Calculated properties

We ran DFT-HSE06 on the (100) surface plane of RbCa2Cl5 in Immm, orthorhombic (d_slab = 10.5 Å) and found that its theoretical band-gap energy is 5.40 eV. We ran HSE03 on the (110) surface plane of BeCdO2 in I-42d, tetragonal (d_slab = 9.8 Å) and found that its theoretical band-gap energy is 2.89 eV. When TiSn7O16 in C2, monoclinic is calculated with GW (G0W0@r2SCAN), the theoretical band-gap energy is 3.78 eV. We ran DFT-r2SCAN on the (110) surface plane of Hf3ZrFe4 in P4/mmm, tetragonal (d_slab = 6.6 Å) and found that its theoretical band-gap energy is 0.00 eV. When the (110) surface plane of Cu2HfS3 in C2/m, monoclinic (d_slab = 3.6 Å) is calculated with DFT-HSE06, the theoretical band-gap energy is 2.22 eV. We ran HSEsol on a (11-20) surface slab of CaCu2Al (approximately 10 Å thick, with Sn on the outermost Al sites) and found that its theoretical band-gap energy is 0.00 eV. We ran DFT-PBEsol on the (10-10) surface plane of FeIrGa in P-62m, hexagonal (d_slab = 10.3 Å) and found that its theoretical band-gap energy is 0.00 eV. When a (111) surface slab of Cs2ThI6 (thickness t ≈ 14 Å (ordered-cell indices), Cl substitution at the outermost I sites) is calculated with HSE12, the theoretical band-gap energy is 4.81 eV. When the (110) surface of SrPdTe in I41md (14.1 Å film) is calculated with DFT-HSE06, the theoretical band-gap energy is 1.01 eV. When the (11-20) surface of CsPbBiCl6 in P312 (14.6 Å film) is calculated with DFT-HSE06, the theoretical band-gap energy is 4.55 eV. When the (11-20) surface plane of SrCaAg2As2 in P-3m1, trigonal (d_slab = 4.5 Å) is calculated with DFT-HSE06, the theoretical band-gap energy is 0.82 eV. We ran DFT-PBEsol on the (11-20) surface plane of Ru2Rh2Co3 in R3m, rhombohedral (d_slab = 5.2 Å) and found that its theoretical band-gap energy is 0.00 eV. We ran HSEsol on the (010) surface plane of Mg3SeTe2 in Cc, monoclinic (d_slab = 6.7 Å) and found that its theoretical band-gap energy is 3.09 eV. When Zr4ZnInC2 in P-6m2 is calculated with DFT-HSE06, the theoretical band-gap energy is 0.00 eV. When ZrSc3Co8Al4 in Pm-3m is calculated with DFT-HSE06, the theoretical band-gap energy is 0.00 eV. When a 2D form of Hf2S3Te in C2/m, monoclinic (thickness of 4 layers) is calculated with HISS+SOC, the theoretical band-gap energy is 0.65 eV. When the (100) surface plane of BaGa2Si2 in Cmcm, orthorhombic (d_slab = 4.3 Å) is calculated with DFT-HSE06, the theoretical band-gap energy is 0.00 eV. When Sn2Si3Ge in P21 is calculated with DFT (LDA), the theoretical band-gap energy is 0.00 eV. When the (110) surface plane of CaGaI3 in C2/m, monoclinic (d_slab = 19.4 Å) is calculated with HSEsol, the theoretical band-gap energy is 3.70 eV. We ran DFT-PBEsol on the (001) surface plane of Ti2Al in Pnma, orthorhombic (d_slab = 12.6 Å) and found that its theoretical band-gap energy is 0.00 eV. We ran v2-sregTM on the (10-10) surface plane of NiAs-type nickel polonide (d_slab = 14.4 Å) and found that its theoretical band-gap energy is 0.00 eV. When the (11-20) surface plane of lead hafnium oxide in R-3, rhombohedral (d_slab = 11.3 Å) is calculated with rev-vdW-DF2, the theoretical band-gap energy is 3.32 eV. In experiments on bulk PbHfO3 (perovskite, Pbam), the band gap is 3.4 eV (optical measurement). When the (010) surface plane of In2Ga2P3As in Cm, monoclinic (d_slab = 10.1 Å) is calculated with HISS, the theoretical band-gap energy is 2.28 eV. We ran DFT-HSE06 on the (101) surface plane of PtAl4Ge in P4/mmm, tetragonal (d_slab = 10.3 Å) and found that its theoretical band-gap energy is 0.00 eV.